Q: What does PBEsol give for CdTi2SnO6 [#146] (shear strain of +1.8% between the [0001] and [11-20] directions)?
A: The calculated Eg is 1.4 eV.

Task: estimate the PBEsol result for KMgSb [#129].
Answer: calculated Eg 1.2 eV

Task: estimate the HSE06@PBE result for PTaBr8 [#10].
Answer: calculated Eg 1.0 eV

Q: What does WC give for LaAu [#63] (P = 0.5 GPa)?
A: The calculated Eg is 0.0 eV.

Q: What does rev-vdW-DF2 give for SnCuO2 [#99]?
A: The calculated Eg is 0.0 eV.

Task: estimate the PBEsol result for V4CrN5 [I4/m].
Answer: calculated Eg 0.0 eV

Q: What does HSEsol give for MgSb2O6 [#136]?
A: The calculated Eg is 2.9 eV.
Experiment gives it a band gap of 4.05 eV (powder, UV-vis diffuse reflectance).

Task: estimate the HSE06@PBE result for W3MoS8 [#187] ((0001) plane strained biaxially by +3%).
Answer: calculated Eg 0.9 eV
When Mo0.25W0.75S2 (alloy, P63/mmc) is measured, the optical gap is 1.9 eV (1 layer, reflectance contrast at room temperature).

Task: estimate the LAK result for SrSbP [#129] ((001) plane strained biaxially by +1.6%).
Answer: calculated Eg 0.0 eV

Q: What does PBE+D3(BJ) give for Li5SbO [F-43m] (on the lattice of Li5BiO)?
A: The calculated Eg is 0.6 eV.

Q: What does WC give for CsCl-type AgLa [#221]?
A: The calculated Eg is 0.0 eV.
Experimentally, it has a band gap of 0 eV (a metal, no gap).

Task: estimate the HSE06 result for HfZr2TiO8 [#121] ((110) plane strained biaxially by -1%).
Answer: calculated Eg 5.1 eV